Crystal; Symmetry; System; Method; Remark; Result; measured
LuAg2In; Fm-3m; -; r2SCAN meta-GGA; doubtful: it includes the strain energy of another functional's geometry; formation energy -0.36 eV/atom; -
rock-salt strontium monotelluride; Fm-3m; ε_biax = -0.8% in the (001) plane; DFT (PBE); -; computed band gap 2.04 eV; unstrained SrTe (Fm-3m): smallest direct gap 3.6 eV (optical spectroscopy)
AlBN2; P3m1; -; rev-vdW-DF2; doubtful; density of states within about 0.4 eV of the Fermi level 0.100 states/eV per atom; -
Sr2HfTiO6; Pmm2; ε_biax = +3% in the (001) plane; DFT (PBE); -; electron effective mass 1.05 m_e; -
WMoSeS2Te; -; sheet, +0.8% uniaxial strain along a shortest lattice vector; Stillinger-Weber (force field); -; "energy relative to the unstrained cell 0.578 meV/atom; uniaxial stress, positive in tension 0.740 N/m"; -
β-anhydrous magnesium chloride; -; -; PET-OMat-S+D3(BJ) (machine-learned potential); -; lowest optical phonon at the zone centre (negative if imaginary) 159.9 cm⁻¹; -
GeBiInTe4; P2; -; r2SCAN meta-GGA; -; density of states within about 0.4 eV of the Fermi level 0.181 states/eV per atom; -
TaAlB4; Pmmm; -; DFT (PBEsol); -; "density of states at the Fermi level 0.210 states/eV per atom; shear modulus (Hill average) 153.7 GPa; Young's modulus (Hill average) 382.4 GPa"; -
low quartz (silicon(IV) oxide); -; -; DFT (PBE); -; computed band gap 5.71 eV; band gap 9.0 eV (quartz, approximate)
ZrGe3O8; P2/c; P2/c chemical order, 50% hetero-pairs; rigid-ion Morse (force field); -; energy relative to the C222 order 19.89 meV/atom; -
LiPS3; C2/m; -1% uniaxial strain along [010]; DFT (PBE); -; "energy relative to the unstrained cell 0.208 meV/atom; uniaxial stress, positive in tension -0.189 GPa"; -
Pb3Se2Te; P-3m1; -; r2SCAN meta-GGA; -; "lattice constant a 4.453 Å; lattice constant c 10.90 Å; density 8.047 g/cm³; mean distance to the nearest neighbour 3.125 Å"; -